crystal, space group, case, experiment, functional, remark, result
InGa₄AlAs₆, "R3, #146", -, -, PBEsol, -, ΔEf -0.30 eV atom⁻¹
NiAs-type titanium arsenide, "P6₃/mmc, #194", (0001) in-plane biaxial strain of -0.8%, -, PBEsol, without LO-TO splitting, highest optical phonon frequency at Γ 289 cm^-1
TiTaWSi₆, "P2, #3", -, -, PBEsol, -, volume 13.8 Å^3/atom
TiTaSiGe, Pmmm, -, -, rev-vdW-DF2, -, wavenumber of the lowest-lying optical phonon at the Brillouin zone centre (negative if imaginary) 28.89 cm^-1
Li₄H₃O₃I, "P2₁/m, #11", -, -, PW91, -, Debye characteristic temperature from elastic data 271.4 K
TaCoIr, "Imma, #74", -, -, PBEsol, -, magnetization M 0.24 μB per atom
YAlN₂, "R3̄m, #166", -, -, AM05, without LO-TO splitting, highest optical phonon frequency at Γ 617 cm^-1
CoTiNi₂Ge₄, "Pm, #6", "(100) in-plane biaxial strain of +3%, no out-of-plane cell relaxation", -, PBE, -, D(E) averaged from about 0.2 eV below to about 0.2 eV above EF 0.551 states/eV per atom; strain energy Es 16.84 meV/atom; mean biaxial stress (tension positive) 5.649 GPa
TiWTe₈, "P422, #89", -, -, PBE, -, elastic tensor component C44 9.63 GPa
Nb₆AsP₅, "Imm2, #44", +0.8% [010] uniaxial strain, -, PBEsol, -, a 3.334 Å; cell parameter along the b axis 10.08 Å; c 11.31 Å; mass per unit volume 6.876 g/cc; average nearest-neighbor distance 2.519 Å; d_min(Nb–first shell) 2.486 Å
wurtzite indium nitride, "P6₃mc, #186", +1.6% [0001] uniaxial strain, -, PBEsol, -, strain energy Es 2.030 meV/atom; stress along the uniaxial loading direction (positive for tension) 2.914 GPa
Sr₂ZrRuO₆, "I4/m, #87", +0.8% [001] uniaxial strain, -, PBEsol, -, average Poisson strain -0.215 %
Fe₄CoNi₃, "I4/mmm, #139", +3% [001] uniaxial strain, -, PBE, -, magnetization M 1.72 μB per atom
SnPtS₃Se, -, "isolated sheet, +6% uniaxial strain along the shortest lattice vector", -, PBEsol, doubtful, E_vac − E_VBM 6.21 eV
ordered Mg₀.₅Zn₀.₅O, "R3̄m, #166", -0.75% [0001] uniaxial strain, Mg0.5Zn0.5O (alloy): band gap = 4.5 eV (film), HSE06@PBE, -, calculated band gap 4.51 eV
Ge3As4, P63/m, -, -, PBEsol, -, ΔEf 0.22 eV atom⁻¹
copper aluminum ditelluride, "P3m1, #156", (0001) in-plane biaxial strain of -0.5%, -, PET-MAD-S 1.6+D3(BJ) (machine-learned potential), -, strain energy Es 0.446 meV/atom; mean biaxial stress (tension positive) -0.546 GPa
ZnSiPBi, "R3m, #160", external pressure of 2 GPa, -, AM05, "doubtful: the k-mesh, or the interpolation on it, may be too coarse", density of states at the Fermi level 0.600 states/eV per atom; average Fermi velocity 5.914 10⁵ m/s
GePt₃S₄, "Pmmm, #47", -, -, PET-OMAD-S (machine-learned potential), -, polycrystalline shear modulus in the Voigt-Reuss-Hill approximation 19.28 GPa; VRH-averaged elastic modulus E 53.77 GPa
α-molybdenum disilicide, "I4/mmm, #139", external pressure of 16 GPa, -, PBEsol, -, D(E) averaged from about 0.2 eV below to about 0.2 eV above EF 0.084 states/eV per atom
Hg₂AsF, "R3m, #160", -, -, r2SCAN, -, D(E) averaged from about 0.2 eV below to about 0.2 eV above EF 0.221 states/eV per atom; average Fermi velocity 4.848 10⁵ m/s
alpha-MoB2, P6/mmm, -2% biaxial strain in the (0001) plane, unstrained MoB2 (P6/mmm): volume = 8.14 Å³/atom (diffraction), BLYP, -, volume 8.9 Å^3/atom
LaSc₂S₄I, "P4/mmm, #123", -, -, r2SCAN, -, calculated minimum direct band gap 0.981 eV
ordered Ga₁.₅In₀.₅O₃, "Cm, #8", external pressure of 2.5 GPa, -, GFN1-xTB (tight binding), -, volume 11.6 Å^3/atom
zinc metavanadate, "C2, #5", external pressure of 20 GPa, "ZnV2O6 (C2/m) at ambient pressure: smallest direct gap = 2.6 eV (powder, diffuse reflectance)", PBEsol, -, calculated minimum direct band gap 2.039 eV
CuIn2SnO6, P-6m2, -, -, LDA+U, doubtful, spin polarization near the Fermi level -6.36 %
Ti₂SnMoS₈, "C2/m, #12", -, -, GFN1-xTB (tight binding), -, D(E) averaged from about 0.4 eV below to about 0.4 eV above EF 0.602 states/eV per atom; polycrystalline shear modulus in the Voigt-Reuss-Hill approximation 22.22 GPa; VRH-averaged elastic modulus E 54.26 GPa
B2 cobalt aluminide, "Pm3̄m, #221", -, formation enthalpy = -110 kJ/mol (thermochemical measurement), AM05, -, ΔEf -0.63 eV atom⁻¹
Ti2SiGe, Pmmm, -, -, PBE, -, ΔEf -0.48 eV atom⁻¹
GaB₄P₅, "Cm, #8", -, -, GFN1-xTB (tight binding), -, calculated band gap 1.17 eV
wurtzite ZnSe, P63mc, +2% biaxial strain in the (0001) plane, "unstrained ZnSe (P63mc): band gap = 2.87 eV (single crystal, 15 K, optical transmission)", HSE06@PBE, -, calculated band gap 2.29 eV
Ba₂SrTi₃O₉, "P4/mmm, #123", -4.5% [100] uniaxial strain, -, r2SCAN, -, c 12.05 Å; mass per unit volume 5.872 g/cc; average nearest-neighbor distance 2.110 Å; d_min(O–first shell) 1.896 Å; longest center-to-vertex distance in the O coordination polyhedron 2.040 Å; average Poisson strain 1.259 %